DFT results

## willemite-II silicon nitride, N(i)⁰ defect, in the nitrogen-rich limit, using a cell of 28 atoms
MACE-MPA-0 (machine-learned potential) results
formation energy: 4.6 eV

## MnOF (No. 62), atomically thin sheet, layer count 2
rev-vdW-DF2 results
work function: 6.7 eV

## Si5C3Ge2 (No. 8), Al(Si) defect (site 2 of 5), 1/15 substitution
PW91 results
density of states within about 0.4 eV of the Fermi level: 0.174 states/eV per atom

## CaPd2Ge2 (No. 139), Sr(Ca) defect, 1/5 substitution
DFT (r2SCAN) results
substitution energy: 0.0 eV

## ordered In0.625Al0.25Ga0.125Te (No. 5)
DFT (r2SCAN) results
volume: 32 Å³ per atom

## ordered Ge0.5Si0.5O2 (No. 109), (110) surface, 8.6 Å thick film
DFT (LDA) results
remark: doubtful: it includes the strain energy of another functional's geometry
surface energy: 1.5 J/m²

## CsKPtC2 (No. 156)
DFT (PBE) results
volume: 28 Å³ per atom

## NbOSe (P63mc), sheet, 2 layers
DFT (LDA) results
density of states within about 0.2 eV of the Fermi level: 1.188 states/eV per atom

## Sc2O2S (scandium oxysulfide) (No. 194), V(O)⁰ defect, 30-atom cell, chemical potentials of the pure elements
MACE-MPA-0 (machine-learned potential) results
formation energy: 5.8 eV

## alpha-quartz silica
DFT (PBE) results
remark: doubtful: it includes the strain energy of another functional's geometry
formation energy: -2.7 eV per atom
experiment: formation enthalpy -910.7 kJ/mol, or -3.1463 eV/atom (low quartz (α), 298 K)

## karrooite (magnesium dititanate), (001) surface, 10.0 Å thick film
DFT (PBEsol) results
ionization energy: 6.1 eV

## TiS2 (titanium disulfide) (No. 122), (110) surface, 9.5 Å thick film
DFT (PBE) results
remark: doubtful: it includes the strain energy of another functional's geometry
surface energy: 0.0 J/m²

## ZnSnO3 (zinc metastannate) (No. 12), (100) surface, 12.6 Å thick film
DFT (r2SCAN) results
remark: doubtful: it includes the strain energy of another functional's geometry
surface energy: 0.8 J/m²

## molybdenum trioxide-II
r2SCAN+rVV10 results
lattice constant a: 3.906 Å
lattice constant b: 3.677 Å
lattice constant c: 7.077 Å
density: 4.839 g/cm³
mean distance to the nearest neighbour: 1.755 Å
β of the conventional cell: 103.6 °
experiment: a = 3.954, b = 3.687, c = 7.095 Å (on the paper's own axes); MoO3 (Pnma): density 4.7 g/cm³ (298 K)

## ordered Ga0.5Al0.5P0.5As0.5 (No. 156), P(As)⁰ defect, 36-atom cell, chemical potentials of the pure elements
SevenNet-0 (machine-learned potential) results
formation energy: -0.3 eV

## InBr (indium(I) bromide) (No. 63), Cl(Br) defect, 1/12 substitution
DFT (LDA) results
remark: doubtful: it includes the strain energy of another functional's geometry
substitution energy: -0.1 eV

## Fe3CoB2 (Fmm2), Mn substituting for Fe (next to 4 B, 3 Co and 8 Fe), under +1.6% of biaxial strain in the (010) plane ({110} on the underlying tetragonal axes), 16.7% Mn
DFT (r2SCAN) results
density of states within about 0.4 eV of the Fermi level: 0.564 states/eV per atom
spin polarisation near the Fermi level: -31.24 %
net spin moment of the cell: 15.82 μB
largest spin moment on one atom: 2.402 μB

## Cd2SnO4 (cadmium stannate) (No. 55), (010) surface, 10.0 Å thick film
MACE-MPA-0 (machine-learned potential) results
surface energy: 0.8 J/m²

## rock-salt rubidium bromide, (110) surface, 9.9 Å thick film
DFT (PBE) results
surface energy: 0.2 J/m²

## 3R-tungsten disulfide, atomically thin sheet, layer count 2
DFT (r2SCAN) results
remark: doubtful
ionization energy: 5.4 eV
experiment: WS2 (R3m): ionisation energy 5.74 eV (film, 1 layer)

## CaZnO2 (No. 156), Cu(Ca) defect (site 1 of 3), 1/12 substitution
DFT (r2SCAN) results
substitution energy: 5.3 eV

## ordered MgBr1.5I0.5 (No. 156)
LDA (VWN) results
calculated widest gap near the Fermi level: 2.729 eV
calculated gap between filled and empty levels: 2.729 eV

## ordered MoAs0.5P0.5 (No. 26), (010) surface, 6.4 Å thick film
DFT (LDA) results
density of states within about 0.2 eV of the Fermi level: 0.702 states/eV per atom

## TaMoCo3Ni3 (No. 38), Ta(Co)⁰ defect (site 1 of 2), 32-atom cell, chemical potentials of the pure elements
DFT (PBEsol) results
formation energy: 1.5 eV

## GeSi2N4 (No. 11), (010) surface, 7.4 Å thick film
DFT (PBE) results
ionization energy: 5.8 eV

## Fe3Si (Fm-3m), (110) surface, 7.8 Å film
DFT (PBEsol) results
magnetic moment: 1.4 μB per atom

## ordered W0.5Mo0.5O3 (No. 103), substitutional vanadium on the W site, 1/4 substitution
HSE03 results
calculated widest gap near the Fermi level: 0.278 eV
calculated gap between filled and empty levels: 0.278 eV
largest spin moment on one atom: 0.233 μB

## Cd3SeTe2 (Imm2), (100) surface, 4.5 Å film
WC results
ionization energy: 5.5 eV

## TaNbAsP (Imm2), (100) surface, 8.3 Å film
SevenNet-0 (machine-learned potential) results
surface energy: 1.9 J/m²

## ordered Cd0.125Mg0.875S0.75Te0.25 (No. 156)
DFT (PBEsol) results
lattice constant a: 4.147 Å
lattice constant c: 27.07 Å

## 4H-tin disulfide (No. 186), atomically thin sheet, layer count 2
HSE06@PBE results
calculated smallest direct gap: 2.471 eV
experiment: bulk SnS2 (CdI2 type (C6), P-3m1): smallest direct gap 2.88 eV (direct transition, optical absorption)

## SnSi5 (No. 44), Al(Si) defect (next to 4 Si), 4% Al doping
DFT (r2SCAN) results
lattice constant a: 3.967 Å
lattice constant b: 11.95 Å
lattice constant c: 5.666 Å
mean distance from the doped site to its 4 nearest neighbours: 2.440 Å
change in volume per atom: 0.868 %